PBEsol run on breithauptite (NiSb) in P63/mmc, at 15 GPa finished: electronic DOS in a window of about ±0.2 eV centered on the Fermi energy = 0.414 states/eV per atom, free-carrier plasma energy averaged over all directions = 6.730 eV, bare in-plane plasma frequency ωp,ab = 6.941 eV, bare c-axis plasma frequency ωp,c = 6.286 eV, orientationally averaged ρλ figure of merit = 9.706 10⁻¹⁶ Ω m², (ρλ)_ab = 9.407 10⁻¹⁶ Ω m²
SevenNet-l3i5 (machine-learned potential) run on HfZr2NbN4 in #119 finished: C44 = 79.05 GPa, Poisson's ratio (Voigt–Reuss–Hill average) = 0.320, isotropic aggregate VP = 6.755 km/s, polycrystalline transverse sound velocity = 3.478 km/s, Debye temperature (elastic) = 509.3 K
r2SCAN run on rock-salt ScAs in Fm-3m, at 4 GPa finished: EPC constant λ = 0.099, electronic mean free path ℓ at 300 K = 33.71 nm
PBEsol on HSE06 bands + SOC run on BeTe in F-43m finished: electron mobility (directional average, 300 K) = 457.5 cm²/(V s), directionally averaged hole mobility at 300 K = 621.5 cm²/(V s); vs measured: hole mobility 20 cm²/(V s) (zincblende, 298 K)
SevenNet-0 (machine-learned potential) run on Hg2ZnS3 in #156 finished: volume = 24.7 Å³/atom
PBEsol run on platinum, +3% biaxial strain in the (001) plane, other dimensions held finished: ρab (phonon-limited, 300 K) = 11.98 μΩ·cm, c-axis ρe-ph at 300 K = 12.25 μΩ·cm, EPC constant λ = 0.717, electronic mean free path ℓ at 300 K = 4.249 nm; vs measured: unstrained Pt (Fm-3m): resistivity 10 μΩ cm (bulk), resistivity 10 μΩ cm (293 K), electron–phonon coupling constant 0.6 (empirical, from tunnelling, Tc and specific heat)
PBE run on PtCoNiAl3 in #99 finished: volume = 12.8 Å³/atom
LDA run on LaHg2 in P6/mmm finished: electronic DOS in a window of about ±0.2 eV centered on the Fermi energy = 0.660 states/eV per atom, avg. Fermi velocity vF = 5.686 10⁵ m/s
PBEsol run on O3-NaScO2 (remark: without LO-TO splitting) finished: highest phonon wavenumber at q = 0 (without LO–TO splitting) = 529 cm⁻¹
PBE run on Mo3Ag in Pm-3m finished: B0 = 223 GPa
MACE-MPA-0 (machine-learned potential) run on ZrTaCN in #123 finished: isotropic shear modulus μ (Hill approximation) = 156.5 GPa, Hill-averaged Young's modulus = 400.8 GPa, C11 = 536.9 GPa, C12 = 242.9 GPa, C13 = 161.9 GPa, C33 = 534.8 GPa
HSE06 run on Mg2FeBr6 in Fm-3m finished: largest on-site spin moment = 3.974 Bohr magnetons
LDA run on niobium metal, at 5 GPa finished: volume = 16.9 Å³/atom; vs measured: Nb (Im-3m) at ambient pressure: volume 18.07 Å³/atom (diffraction)
LDA run on MgSr in #221 finished: volume = 33.6 Å³/atom
SCAN run on elemental silver finished: electronic DOS in a window of about ±0.4 eV centered on the Fermi energy = 0.269 states/eV per atom
PBEsol run on Ti2NbAl5 in #123 finished: calculated bandgap = 0.00 eV
AM05 run on rock-salt NaCl in Fm-3m finished: calculated bandgap = 5.03 eV; vs measured: band gap 8.5 eV
PBEsol run on LiAu5 in #216 finished: Poisson's ratio (Voigt–Reuss–Hill average) = 0.374, isotropic aggregate VP = 3.333 km/s, polycrystalline transverse sound velocity = 1.494 km/s, Debye temperature (elastic) = 190.0 K
PBEsol run on B1 hafnium monocarbide (remark: without LO-TO splitting) finished: highest phonon wavenumber at q = 0 (without LO–TO splitting) = 454 cm⁻¹
HSE06 run on Cs2AgBiBr6 in Fm-3m finished: calculated bandgap = 2.14 eV; vs measured: band gap 1.95 eV (double perovskite, diffuse reflectance)
SevenNet-l3i5 (machine-learned potential) run on rocksalt scandium monoselenide, +1.5% uniaxial strain along [110], other dimensions held finished: E_strained − E_unstrained = 1.699 meV atom⁻¹, uniaxial stress σ (positive in tension) = 1.742 GPa
PBEsol run on bcc barium metal, +1.2% uniaxial strain along [111] finished: ρab (phonon-limited, 300 K) = 30.71 μΩ·cm, c-axis ρe-ph at 300 K = 30.13 μΩ·cm, EPC constant λ = 0.268, electronic mean free path ℓ at 300 K = 9.569 nm; vs measured: unstrained Ba (Im-3m): resistivity 34.3 μΩ cm (300 K, 99.5% purity), resistivity 36 μΩ cm (293 K, electrical conductivity)
PET-OMat-S (machine-learned potential) run on InGa2AlAs4 in #121 finished: isotropic average of the lattice thermal conductivity tensor at 300 K = 16.50 W/m-K, 300 K lattice thermal conductivity (LTC) transverse to the c axis = 17.12 W/m-K, lattice contribution to the c-axis thermal conductivity at 300 K = 15.25 W/m-K, direction-averaged lattice contribution to the thermal conductivity at 300 K with every element isotopically pure = 16.62 W/m-K
revPBE run on B2 RhY in Pm-3m finished: calculated bandgap = 0.00 eV
rSCAN run on lithium fluoride finished: average electron effective mass = 0.88 m₀
PBEsol run on hcp hafnium finished: electronic DOS in a window of about ±0.2 eV centered on the Fermi energy = 0.790 states/eV per atom, avg. Fermi velocity vF = 3.953 10⁵ m/s, isotropic shear modulus μ (Hill approximation) = 56.65 GPa, Hill-averaged Young's modulus = 146.0 GPa, C11 = 190.5 GPa, C12 = 75.25 GPa; vs measured: shear modulus 56 GPa (hcp), Young's modulus 141 GPa (97.0 wt% Hf, 2.8 wt% Zr), C11 181.1 GPa (α, hcp, single crystal, 298 K, adiabatic), C12 77.2 GPa (hcp, single crystal, 298 K, contains 4.1 mass% Zr)
r2SCAN run on rocksalt scandium antimonide finished: electronic DOS in a window of about ±0.2 eV centered on the Fermi energy = 0.145 states/eV per atom, isotropic shear modulus μ (Hill approximation) = 41.33 GPa, Hill-averaged Young's modulus = 103.8 GPa, C11 = 160.7 GPa, C12 = 25.61 GPa, C44 = 29.41 GPa
PBEsol+D3(BJ) run on half-Heusler LiAlSi, +2% biaxial strain in the (110) plane (remark: without LO-TO splitting) finished: highest phonon wavenumber at q = 0 (without LO–TO splitting) = 383 cm⁻¹
PBE run on InB3N4 in #215, +0.75% biaxial strain in the (001) plane finished: volume = 8.2 Å³/atom
PET-MAD-S 1.6 (machine-learned potential) run on TiSiC2 in #115, -2.4% biaxial strain in the (110) plane finished: volume = 11.4 Å³/atom
PET-OMAD-S (machine-learned potential) run on aluminum nitride, at 15 GPa finished: isotropic shear modulus μ (Hill approximation) = 115.1 GPa, Hill-averaged Young's modulus = 300.2 GPa, C11 = 439.0 GPa, C12 = 198.1 GPa, C13 = 159.0 GPa, C33 = 394.9 GPa; vs measured: AlN (P63mc) at ambient pressure: shear modulus 137 GPa (ceramic, 298 K, hot-pressed), Young's modulus 320 GPa (ceramic), C13 99 GPa; AlN (hexagonal, P63mc) at ambient pressure: C33 395 GPa (single crystal, 298 K); AlN (wurtzite, P63mc) at ambient pressure: C11 411 GPa (single crystal, Brillouin scattering), C12 149 GPa (298 K)
PET-MAD-S 1.6 (machine-learned potential) run on CdMgS2 in #160 finished: frequency of the lowest Γ-point optical mode (negative values denote imaginary frequencies) = 63.92 cm⁻¹